## Zn2SnGeO6 in Ima2
DFT-PBE results
average volume per atom: 15.9 A^3/atom

## NbTaTiHfB₈ in No. 47
SevenNet-0 (machine-learned potential) results
average volume per atom: 9.2 A^3/atom

## Ni₃PtCo₃Mn in No. 115
MACE-MPA-0 (machine-learned potential) results
average volume per atom: 11.8 A^3/atom

## rock-salt ScSb in No. 225
PET-MAD-S 1.6 (machine-learned potential) results
average volume per atom: 25.6 A^3/atom
experimental value: volume = 25.14 Å³/atom (diffraction)

## ZnSiO₃ in No. 12
MACE-MPA-0 (machine-learned potential) results
average volume per atom: 9.9 A^3/atom
experimental value: ZnSiO3 (C2/c): volume = 11.05 Å³/atom (diffraction)

## CoNiF4 in Cmmm
CHGNet 0.3.0 (machine-learned potential) results
average volume per atom: 11.9 A^3/atom

## ZrVS4 in Pc
DFT-PBEsol results
average volume per atom: 17.5 A^3/atom

## Ga4SeS3 in Cm
SevenNet-0+D3(BJ) (machine-learned potential) results
average volume per atom: 22.4 A^3/atom

## SrNi2Ge2 in I4/mmm
DFT-PBEsol results
average volume per atom: 17.3 A^3/atom

## WC-type NbN in P-6m2
DFT-r2SCAN results
average volume per atom: 10.9 A^3/atom
experimental value: volume = 10.44 Å³/atom (diffraction)

## ordered Ga₀.₅Al₀.₅P in No. 160
PBE+D3(BJ) results
average volume per atom: 20.3 A^3/atom

## MgZnCd2O4 in Pm
WC results
average volume per atom: 14.0 A^3/atom